Calculated properties

## ZnCrSi<sub>4</sub>O<sub>10</sub> [P4/ncc, no. 130]
LDA+U results
maximum spin magnetic moment on a single atom: 3.680 Bohr magnetons

## Na<sub>2</sub>NiCrF<sub>7</sub> [Imma, no. 74]
PBEsol results
maximum spin magnetic moment on a single atom: 2.839 Bohr magnetons

## MnRhAsO [Pmmn], spins 90° spiral
LDA results
maximum spin magnetic moment on a single atom: 2.856 Bohr magnetons

## FePb<sub>2</sub>SeTe<sub>2</sub> [C2/m, no. 12]
TM results
maximum spin magnetic moment on a single atom: 3.042 Bohr magnetons

## BiCrCl6 [C2], on the lattice of BiCrBr6
rVV10 results
maximum spin magnetic moment on a single atom: 2.761 Bohr magnetons

## KNaMnCl6 [C2], spins parallel
PBE0 results
maximum spin magnetic moment on a single atom: 3.069 Bohr magnetons

## Sr<sub>2</sub>CaCoS<sub>6</sub> [P2<sub>1</sub>/c, no. 14], alternating spin-up and spin-down (001) planes
r2SCAN results
maximum spin magnetic moment on a single atom: 1.103 Bohr magnetons
energy difference ΔE relative to the calculation started from ferromagnetic (FM) order: -0.27 meV per Co atom

## KNdO<sub>2</sub> [R-3m, no. 166], +1.5% (10-10) biaxial strain, out-of-plane dimension fixed
r2SCAN results
maximum spin magnetic moment on a single atom: 2.678 Bohr magnetons
E(ε) − E(0): 3.178 meV per atom
avg. in-plane stress (+ = tension): 2.492 GPa

## hexagonal Gd<sub>2</sub>O<sub>2</sub>S [P-3m1, no. 164], under biaxial strain of +0.75% in the (11-20) plane
HSE03 results
maximum spin magnetic moment on a single atom: 6.848 Bohr magnetons
lab value: unstrained Gd2O2S (P-3m1): ordered moment = 6.78 μB (powder, for Gd, 1.8 K, magnetisation plateau above 12 T)

## SnTaVS<sub>6</sub> [P-31c, no. 163]
HSE06+D3(BJ) results
maximum spin magnetic moment on a single atom: 1.807 Bohr magnetons

## LiMgFeO<sub>3</sub> [Imm2, no. 44], uniaxial [001] strain of -0.75%
r2SCAN results
maximum spin magnetic moment on a single atom: 4.037 Bohr magnetons
E(ε) − E(0): 0.391 meV per atom
axial stress under uniaxial loading (tensile positive): -1.719 GPa

## Cr<sub>2</sub>CdC [Cm, no. 8], moments aligned ↑↑↓
PBEsol results
remark: doubtful
maximum spin magnetic moment on a single atom: 0.108 Bohr magnetons

## SrIrRhO<sub>6</sub> [P-31m, no. 162]
HSE06 results
remark: doubtful: the run may have ended in a false, metastable or unconverged electronic or spin state
maximum spin magnetic moment on a single atom: 0.521 Bohr magnetons

## Hf<sub>9</sub>Fe<sub>6</sub>CoIn<sub>14</sub> [Fm-3m, no. 225]
PBE results
maximum spin magnetic moment on a single atom: 0.000 Bohr magnetons

## TaNb<sub>2</sub>Cr<sub>2</sub>N<sub>5</sub> [Imm2, no. 44], under an applied pressure of 5 GPa
HISS results
maximum spin magnetic moment on a single atom: 2.604 Bohr magnetons

## Ag<sub>2</sub>MnSiS<sub>4</sub> [I-42m, no. 121], moments aligned ↑↑↓
PBEsol results
maximum spin magnetic moment on a single atom: 3.964 Bohr magnetons
relative total energy (ferromagnetic start = 0): -12.76 meV per Mn atom

## Li<sub>2</sub>EuGeS<sub>4</sub> [I-42m, no. 121], +1.5% (100) biaxial strain, out-of-plane dimension fixed
r2SCAN results
maximum spin magnetic moment on a single atom: 6.554 Bohr magnetons

## Mn<sub>2</sub>Hg<sub>2</sub>SeTe<sub>3</sub> [Cm, no. 8]
HSE06 results
maximum spin magnetic moment on a single atom: 4.514 Bohr magnetons

## ZrVS3Se [Pm], -0.75% uniaxial strain along [010]
HSE06 results
maximum spin magnetic moment on a single atom: 1.163 Bohr magnetons

## Cr<sub>2</sub>OSBr<sub>2</sub> [Pmmn, no. 59]
rVV10 results
maximum spin magnetic moment on a single atom: 2.692 Bohr magnetons

## VTe [Cmcm, no. 63], uniaxial [100] strain of +2.4%
LDA results
maximum spin magnetic moment on a single atom: 2.290 Bohr magnetons

## NbCoNiAl [F-43m, no. 216]
PBEsol+SOC results
remark: doubtful
maximum spin magnetic moment on a single atom: 0.333 Bohr magnetons

## DyRbSe<sub>2</sub> [R-3m, no. 166]
PBEsol+U+SOC results
maximum spin magnetic moment on a single atom: 4.852 Bohr magnetons
maximum absolute site-resolved orbital moment m<sub>orb</sub>: 1.110 Bohr magnetons

## Cu<sub>6</sub>SiO<sub>8</sub> [F-43m, no. 216]
r2SCAN results
maximum spin magnetic moment on a single atom: 0.569 Bohr magnetons

## V<sub>2</sub>MoSe<sub>2</sub>Te<sub>4</sub> [P3m1, no. 156], at the lattice parameters of Nb<sub>2</sub>MoSe<sub>2</sub>Te<sub>4</sub>
r2SCAN results
maximum spin magnetic moment on a single atom: 1.194 Bohr magnetons

## SrOsF<sub>6</sub> [R-3, no. 148]
PBEsol results
maximum spin magnetic moment on a single atom: 1.147 Bohr magnetons

## MoBr<sub>4</sub> [C2/m, no. 12], uniaxial [001] strain of -0.8%
HSE06 results
maximum spin magnetic moment on a single atom: 0.959 Bohr magnetons

## CrSI [Pmmn, no. 59]
rev-vdW-DF2+SOC results
maximum spin magnetic moment on a single atom: 2.883 Bohr magnetons
maximum absolute site-resolved orbital moment m<sub>orb</sub>: 0.009 Bohr magnetons

## RbAmO<sub>2</sub>F<sub>2</sub> [R-3m, no. 166]
r2SCAN results
remark: doubtful: the cells may be in different spin or electronic states, so their differences needn't come from the stated change
maximum spin magnetic moment on a single atom: 3.530 Bohr magnetons

## Rb2KCrI6 [P-3m1]
PBEsol results
maximum spin magnetic moment on a single atom: 2.987 Bohr magnetons

## VIn<sub>3</sub>O<sub>6</sub> [R3, no. 146], alternating spin-up and spin-down (10-10) planes
r2SCAN results
maximum spin magnetic moment on a single atom: 1.802 Bohr magnetons

## SrB<sub>2</sub>MnO<sub>6</sub> [R-3, no. 148], 120° spiral magnetic order
HSE06 results
maximum spin magnetic moment on a single atom: 2.953 Bohr magnetons
relative total energy (ferromagnetic start = 0): 6.980 meV per Mn atom